{"compound": "monoclinic ZnHg2Te2S", "space_group": "Cm, #8", "method": "GGA-PBEsol", "remark": "doubtful: it includes the strain energy of another functional's geometry", "formation energy per atom [eV per atom]": -0.2}
{"compound": "monoclinic ZnCdMg2S4", "space_group": "Pm, #6", "method": "GGA-PBEsol", "average electron effective mass [m_e]": 0.21}
{"compound": "monoclinic Mo2WNb2 (1 0 0) surface", "space_group": "C2/m, #12", "system": "13.0 Å thick film", "method": "GGA-PBEsol", "electronic density of states near the Fermi level (within about 0.2 eV) [states/eV per atom]": 0.660}
{"compound": "Zn2PI", "space_group": "R3m", "system": "(11-20) surface, 8.1 Å film", "method": "GGA-PBE", "remark": "doubtful: it includes the strain energy of another functional's geometry", "specific surface energy [J m-2]": 0.2}
{"compound": "rhombohedral ordered GaTe0.5Se0.5", "space_group": "R3m, #160", "system": "2D form, 3L", "method": "HSE06@PBE", "remark": "doubtful", "ionization energy [eV]": 5.7}
{"compound": "tetragonal K2Na2H3Cl", "space_group": "I4/mmm, #139", "method": "RPBE", "formation energy per atom [eV per atom]": -0.5}
{"compound": "rhombohedral BiSbSe2Te", "space_group": "R3m, #160", "method": "rVV10", "B0 [GPa]": 38, "experiment": "BiSbSe2Te (alloy, R-3m): bulk modulus 46.5 GPa (high-pressure X-ray diffraction)"}
{"compound": "tetragonal WTiTe8", "space_group": "P422, #89", "method": "PET-MAD-S 1.6 (machine-learned potential)", "remark": "without LO-TO splitting", "highest Γ-point phonon frequency [cm-1]": 235}
{"compound": "α-Nb2C (1 0 0) surface", "space_group": "Pnma, #62", "system": "10.9 Å thick film", "method": "PET-MAD-S 1.6 (machine-learned potential)", "specific surface energy [J m-2]": 3.2}
{"compound": "MgZr2TiBi2", "space_group": "Immm", "method": "LDA", "electronic density of states near the Fermi level (within about 0.2 eV) [states/eV per atom]": 0.677}
{"compound": "Y2TaNbO8", "space_group": "C2", "method": "GGA-PBE", "a [angstrom]": 7.069, "b lattice parameter [angstrom]": 11.08, "lattice constant c [angstrom]": 5.106}
{"compound": "monoclinic GeSb2Se2Te2", "space_group": "Cm, #8", "system": "2D form, 2L", "method": "rVV10", "cleavage energy Ecl [J m-2]": 0.5}